Calculated properties

Crystal  Space group  Case  Method  Remark  Result  measured
MoW2S6  -  nanosheet, uniaxial strain ε_xx = +4.8%, x ∥ shortest lattice vector  PBEsol  -  electron affinity (EA) 4.30 eV  -
tetragonal MoV2WO10  P-4, No. 81  -  mBJ  -  maximum spin magnetic moment on a single atom 0.959 μ_B  -
trigonal Ga2Zn2S5  P-3m1, No. 164  -  LDA  -  mean atomic volume 16.7 Å^3/atom  -
rhombohedral Ni3Pt  R-3m, No. 166  FM spin arrangement  PBE  doubtful: it includes the strain energy of another functional's geometry  ΔE_f 0.04 eV/atom  -
In3GaP3Sb  Pmm2  -  PBEsol  -  mean atomic volume 25.9 Å^3/atom  -
trigonal MoWS2Se2  P3m1, No. 156  (0001) in-plane biaxial strain of -2%  PBE+D3(BJ)  -  unit-cell parameter a 3.149 angstrom; unit-cell edge length c 25.05 angstrom; mass density 7.745 g cm⁻³; average distance from each atom to its closest neighbor 2.435 angstrom; shortest bond length from Mo to its first coordination sphere 2.391 angstrom; longest Mo bond length in the first coordination shell 2.512 angstrom  -
A15 Mo3Pt  Pm-3n  -  r²SCAN  -  DOS within ~0.2 eV of E_F 1.035 states/eV per atom  -
Si3C2Ge  Cm  -0.75% biaxial strain in the (001) plane  PET-MAD-S 1.6 (machine-learned potential)  -  E(ε) − E(0) 1.136 meV per atom; mean biaxial stress (tension positive) -1.921 GPa  -
tetragonal TaTiVC3  I4mm, No. 107  (001) in-plane biaxial strain of +1.6%  PET-OMat-S (machine-learned potential)  -  E(ε) − E(0) 10.10 meV per atom; mean biaxial stress (tension positive) 9.529 GPa  -
rhombohedral GaInO3  R3c, No. 161  [11-20] axis strained uniaxially by +1.6%  SevenNet-l3i5 (machine-learned potential)  -  mean atomic volume 11.6 Å^3/atom  unstrained GaInO3 (P63/mmc): volume 11.42 Å³/atom (diffraction)
trigonal Cu2NiCo  P3m1, No. 156  (0001) in-plane biaxial strain of -1.6%  LDA  -  calculated energy gap 0.00 eV  -
rhombohedral WHfCN  R3m, No. 160  at 5 GPa  WC  -  DOS within ~0.2 eV of E_F 0.307 states/eV per atom; Fermi velocity averaged over the Fermi surface 6.595 10⁵ m/s  -
Ga2B3N4P  R3m  -  PBE+D3  -  calculated energy gap 0.00 eV  -
rhombohedral Cu3NaO2  R-3m, No. 166  -  HSE06  -  calculated energy gap 2.71 eV  -
orthorhombic NiCoIrNb  Pmmm, No. 47  -  TPSS  -  magnetic moment 0.18 μB per atom  -
monoclinic Sn3Si2GeS12  P2, No. 3  at 2.5 GPa  PBEsol  doubtful  hole eff. mass (directional harmonic avg.) 0.967 m_e  -